Simulation summary

B2 HfRu (Pm-3m) / MS2 / V/N: 16.6 Å³/atom [measured: volume 16.90 Å³/atom (diffraction)]